{"compound": "FrCs3At4", "space_group": "Im-3m", "method": "GGA-PBEsol", "mean clamped-ion dielectric constant": 3.923, "zero-frequency electronic refractive index (directional average)": 1.981, "double refraction (n_e − n_o)": 0.000}
{"compound": "HfNbNi", "space_group": "Ima2", "method": "GGA-PBEsol", "average DOS within approximately ±0.2 eV of the Fermi level [states/eV per atom]": 1.001, "Hill shear modulus [GPa]": 47.53, "isotropic Young's modulus in the Voigt–Reuss–Hill (VRH) scheme [GPa]": 130.7, "polarization-averaged intraband plasma energy [eV]": 3.550, "direction-averaged ρλ [10⁻¹⁶ Ω m²]": 12.03, "isotropic Poisson ratio (VRH)": 0.375}
{"compound": "PbSiS₄", "space_group": "I4̄", "method": "PET-OMAD-S (machine-learned potential)", "elastic constant C44 [GPa]": 14.26, "isotropic Poisson ratio (VRH)": 0.222, "polycrystalline longitudinal sound velocity [km/s]": 2.722, "transverse wave speed c_T in a polycrystalline solid [km/s]": 1.627, "Θ_D (elastic) [K]": 180.4}
{"compound": "elpasolite cesium silver bismuth chloride", "system": "-2.4% biaxial strain parallel to (001), zero out-of-plane strain", "method": "r2SCAN+D3(BJ)-ATM", "calculated electronic band gap [eV]": 2.0, "measured": "unstrained Cs2AgBiCl6 (cubic double perovskite, Fm-3m): band gap = 2.77 eV (powder, optical absorption)"}
{"compound": "MgTiRhIn", "space_group": "F4̄3m", "method": "LDA (VWN)", "effective mass of electrons [m_e]": 1.17}
{"compound": "Ti2VSi3", "space_group": "Amm2", "method": "GGA-PBEsol", "average DOS within approximately ±0.2 eV of the Fermi level [states/eV per atom]": 0.646}
{"compound": "SrZn₂In", "space_group": "F4̄3m", "system": "at the lattice parameters of SrMg₂In", "method": "LDA", "remark": "without LO-TO splitting", "ω_max(Γ) [cm-1]": 135}
{"compound": "Ba₂Mg₂P₂O", "space_group": "I4/mmm", "method": "mBEEF", "effective mass of electrons [m_e]": 0.29}
{"compound": "SbRh₃", "space_group": "Pm3̄m", "system": "(001) biaxial strain, ε = -2.4%", "method": "LDA", "min. optical phonon freq. at Γ (imag. as negative) [cm-1]": 117.9}
{"compound": "potassium metagallate (KGaO₂)", "space_group": "Pna2₁", "method": "GGA-PBEsol", "Hill shear modulus [GPa]": 28.76, "isotropic Young's modulus in the Voigt–Reuss–Hill (VRH) scheme [GPa]": 75.13, "isotropic Poisson ratio (VRH)": 0.306, "polycrystalline longitudinal sound velocity [km/s]": 5.181, "transverse wave speed c_T in a polycrystalline solid [km/s]": 2.739}
{"compound": "Y₃InN", "space_group": "Pm3̄m", "method": "rMS-RPBEl", "remark": "doubtful: it includes the strain energy of another functional's geometry", "formation energy [eV per atom]": -1.0}
{"compound": "ordered IrPTe₀.₇₅S₀.₂₅", "space_group": "R3", "system": "(0001) biaxial strain, ε = -3%", "method": "r2SCAN+D3(BJ)", "volume [A^3/atom]": 17}